Computed values

La2Fe3AuSi4 (lanthanum iron gold silicide) [P-4m2]
functional: SevenNet-0 (machine-learned potential)
remark: not the ground state
formation enthalpy: -0.61 eV atom⁻¹

cubic TiSrO3 [Pm-3m], +2% strain applied along the [001] axis
functional: optB88-vdW
remark: without LO-TO splitting
top zone-centre optical mode: 530 cm-1
experiment: unstrained TiSrO3 (cubic perovskite, Pm-3m): highest zone-centre phonon 544 cm⁻¹ (single crystal, 300 K, infrared ellipsometry)

MgAgZnSi (magnesium silver zinc silicide) [F-43m]
functional: SevenNet-l3i5 (machine-learned potential)
formation enthalpy: 0.09 eV atom⁻¹

BaMnSb2 (barium manganese antimonide) [I4/mmm], +2.4% (001) biaxial strain
functional: DFT (PBE)
remark: not the ground state
volume per atom: 31.3 Å³ per atom
experiment: unstrained BaMnSb2 (I4/mmm): volume 31.22 Å³/atom (diffraction)

In3GaSe4 (indium gallium selenide) [P3m1]
functional: PBEsol+D3(BJ)
remark: doubtful: the gap is so narrow that the bands may be inverted
CBM effective mass: 0.06 mₑ

rock-salt CdSe
functional: PBE+D3
average electron speed at the Fermi level: 4.241 10⁵ m/s

V2WTiO8 (vanadium tungsten titanium oxide) [Pm]
functional: DFT (PBE)
density: 5.971 g/cm3
nearest-neighbor distance averaged over all atoms: 1.921 Å
unit-cell parameter a: 4.686 Å
unit-cell parameter b: 2.918 Å
unit-cell parameter c: 9.389 Å
interaxial angle β in the conventional cell: 91.01 degrees

TaRu3 [Pm-3m], +1.5% uniaxial strain along [110], other dimensions held
functional: LAK
calculated E_gap: 0.00 eV

Nb2CSi [R-3m]
functional: PET-OMAD-S (machine-learned potential)
remark: without LO-TO splitting
top zone-centre optical mode: 644 cm-1

In2Ga2AlAs5 (indium gallium aluminum arsenide) [R3m], -1% strain applied along the [1-100] axis
functional: PET-MAD-S 1.6 (machine-learned potential)
volume per atom: 24.9 Å³ per atom

Ga2TeSe [P3m1]
functional: DFT-LDA
formation enthalpy: -0.40 eV atom⁻¹

hexagonal diamond Si [P63/mmc]
functional: DFT (PBEsol)
min. optical phonon freq. at Γ (imag. as negative): 94.28 cm-1

GeSnSe4, freestanding sheet, biaxial in-plane strain ε = +0.8%
functional: HSE06 hybrid DFT
EA: 5.30 eV

NbTa2CN2 [Pm], -1.5% (100) biaxial strain
functional: PET-OMat-S (machine-learned potential)
volume per atom: 11.6 Å³ per atom

NiAgAl3 [P3m1]
functional: DFT (PBE)
volume per atom: 15.9 Å³ per atom

CoB [Pnma], -3.6% uniaxial strain along [100]
functional: DFT (PBEsol)
remark: doubtful
density of electronic states g(E) within roughly 0.2 eV on either side of the Fermi level: 0.118 states/eV per atom